[PBEsol] delafossite copper indium oxide: volume = 13.6 Å³ per atom; vs measured: volume 13.60 Å³/atom (diffraction)
[PBE] rocksalt zinc sulphide: energy difference ΔE with respect to the P3m1 phase = 318.0 meV atom⁻¹
[PET-MAD-S 1.6+D3(BJ) (machine-learned potential)] sulphur (P3₂21, trigonal), under uniaxial strain of -1.5% in the [11̄00] direction: strain energy = -0.013 meV atom⁻¹, uniaxial stress (tension positive) = -0.051 GPa
[LDA] 2H-tungsten telluride (P6₃/mmc, hexagonal) (remark: doubtful: it includes the strain energy of another functional's geometry): E_f = 0.00 eV per atom; vs measured: WTe2 (Pmn21): formation enthalpy -38 kJ/mol (single crystal, 298.15 K, fluorine combustion calorimetry)
[PBE] BFO (R3c, rhombohedral), (0001) plane strained biaxially by -1% (remark: not the ground state; doubtful): strain energy = 2.033 meV atom⁻¹, mean in-plane stress (negative in compression) = -2.656 GPa
[CHGNet 0.3.0 (machine-learned potential)] Ag2InTaO5 (P4mm) (remark: without LO-TO splitting): ω_max(Γ) = 819 cm⁻¹
[HSE06] Ti₂ZrPb₃O₉ (Pmm2, orthorhombic), (010) plane strained biaxially by -4.5%: calculated band gap = 3.11 eV
[optB88-vdW] Hf5C2N3 (R-3m), -1.2% biaxial strain in the (0001) plane: calculated band gap = 0.00 eV
[PET-OMat-S (machine-learned potential)] Hf2GeSiSe2 (P-4m2): GH = 68.65 GPa, Hill Young's modulus EH = 167.4 GPa, elastic tensor component C11 = 199.4 GPa, elastic tensor component C12 = 59.76 GPa, elastic tensor component C13 = 66.57 GPa, elastic tensor component C33 = 127.5 GPa
[PBEsol] VTiO₄ (I4₁md, tetragonal), (001) plane strained biaxially by +1.5%: volume = 10.2 Å³ per atom
[HSE06@PBE] 19H-silicon carbide, (0001) plane strained biaxially by +3%: calculated band gap = 2.71 eV; vs measured: unstrained SiC (4H, P63mc): band gap 3.26 eV (300 K)
[PBEsol] AlInMn₄B₄ (Cmmm, orthorhombic), strained +2.25% in shear between [001] and [100]: average distance from each atom to its closest neighbor = 2.014 Å, shortest bond length from B to its first coordination sphere = 1.714 Å, longest center-to-vertex distance in the B coordination polyhedron = 1.762 Å
[PBEsol] PbZnAc₂ (Fm3̄m, cubic): elastic tensor component C44 = 22.60 GPa, νH = 0.349, isotropic aggregate VP = 2.664 km/s, isotropic aggregate VS = 1.282 km/s, ΘD (elastic) = 135.6 K
[PBEsol] K3MoF6 (Fm-3m), at 15 GPa: calculated band gap = 1.59 eV
[PBE] ZrNbO₄ (P4̄m2, tetragonal) (remark: without LO-TO splitting): ω_max(Γ) = 630 cm⁻¹
[PBEsol] CoNiSi4 (R-3m), at 2.5 GPa: a = 3.753 Å, c-axis length = 18.43 Å, density ρ = 5.098 g/cm³, average distance from each atom to its closest neighbor = 2.281 Å, ⟨d⟩ from the Co site to its 8 NNs = 2.283 Å
[LDA] NaBBr₄ (Cmcm, orthorhombic): volume = 26.5 Å³ per atom
[optB88-vdW] WMoTe4 (P-6m2), +0.5% biaxial strain in the (0001) plane: lowest optical-branch frequency at the BZ center (negative for an imaginary mode) = 19.47 cm⁻¹
[PBEsol] Ge₅Si (P3m1, trigonal), (112̄0) plane strained biaxially by +2.25% (remark: without LO-TO splitting): ω_max(Γ) = 366 cm⁻¹
[SevenNet-0 (machine-learned potential)] Ag₃FBr₂ (P3̄m1, trigonal) (remark: without LO-TO splitting): ω_max(Γ) = 172 cm⁻¹
[PBEsol] Zn3SeTe2 (I-4m2), -1.2% uniaxial strain along [001]: hole eff. mass (directional harmonic avg.) = 0.187 m0, strain energy = 0.502 meV atom⁻¹, uniaxial stress (tension positive) = -0.508 GPa
[MACE-MPA-0 (machine-learned potential)] MoZnCa₂O₆ (I4/m, tetragonal): lowest optical-branch frequency at the BZ center (negative for an imaginary mode) = -144.3 cm⁻¹
[TASK] SnZrO₄ (Cmmm, orthorhombic): average electron effective mass = 0.42 m0
[PBEsol] NiPdPt₂Ge₄ (Pm, monoclinic), under uniaxial strain of -3% in the [001] direction: calculated band gap = 0.00 eV
[LDA] GeSiC₂ (P4̄m2, tetragonal), (001) plane strained biaxially by -1.5%: volume = 10.6 Å³ per atom
[GFN1-xTB (tight binding)] SiGe (P3̄m1, trigonal) (remark: without LO-TO splitting): ω_max(Γ) = 439 cm⁻¹; vs measured: Si0.5Ge0.5 (diamond-type random alloy, Fd-3m): highest zone-centre phonon 490 cm⁻¹ (film, 300 K, Raman scattering)
[PBE] NbAlPb₂O₆ (P4/mmm, tetragonal), (001) plane strained biaxially by +2% (remark: without LO-TO splitting): ω_max(Γ) = 719 cm⁻¹
[LDA] AlScN₂ (Fd3̄m, cubic) (remark: doubtful: it includes the strain energy of another functional's geometry): ΔE relative to the P4/mmm configuration = -105.1 meV atom⁻¹
[r²SCAN] Ti₃WSi₄ (Pmm2, orthorhombic), at a pressure of 6 GPa: D(E) averaged from about 0.2 eV below to about 0.2 eV above EF = 0.421 states/eV per atom
[PBEsol] lead scandium niobate (P4/mmm, tetragonal): lowest optical-branch frequency at the BZ center (negative for an imaginary mode) = -197.1 cm⁻¹
[PBEsol] Rh₅B₄ (P6₃/mmc, hexagonal) (remark: doubtful): D(E) averaged from about 0.4 eV below to about 0.4 eV above EF = 0.329 states/eV per atom
[PBEsol] Si2GeO6 (C222), -1.6% biaxial strain in the (001) plane (remark: doubtful): hole eff. mass (directional harmonic avg.) = 2.485 m0